At the HSE06+D3 level, C2HgN2 in No. 122 (at p = 4 GPa) shows a volume per atom of 17.1 Å³/atom. Experiment gives C2HgN2 (I-42d) at ambient pressure a volume of 20.64 Å³/atom (diffraction). According to SevenNet-l3i5 (machine-learned potential), PbSn4Se5 in C2/m (+1.2% biaxial strain in the (001) plane) has a volume per atom of 28.6 Å³/atom. At the PET-OMat-S (machine-learned potential) level, Ba2SrCdTe4 in No. 10 shows a volume per atom of 39.0 Å³/atom. According to rev-vdW-DF2, ZrPt3SSe7 in Cm has a volume per atom of 21.9 Å³/atom. According to r2SCAN, cubic quadruple perovskite LaMn7O12 (at p = 2 GPa) has a volume per atom of 10.3 Å³/atom. According to r2SCAN-L, ScSi2 in No. 63 has a volume per atom of 16.9 Å³/atom. In the lab, ScSi2 (P6/mmm) shows a volume of 15.02 Å³/atom (diffraction). At the PBEsol level, LaGe in Cmcm shows a volume per atom of 26.0 Å³/atom. At the PBEsol level, Y2GaAl4Si in No. 38 ((001) in-plane biaxial strain of -1.5%) shows a volume per atom of 18.4 Å³/atom. At the MACE-MPA-0 (machine-learned potential) level, CsInZnSe2 in No. 67 shows a volume per atom of 36.7 Å³/atom. According to PET-MAD-S 1.6+D3(BJ) (machine-learned potential), ZnN6 in No. 5 ((001) in-plane biaxial strain of -2%) has a volume per atom of 13.5 Å³/atom. According to PET-MAD-S 1.6 (machine-learned potential), Hf2ZrCo in No. 36 has a volume per atom of 19.4 Å³/atom. According to PBEsol, NiPtCu6 in P4/mmm has a volume per atom of 11.7 Å³/atom.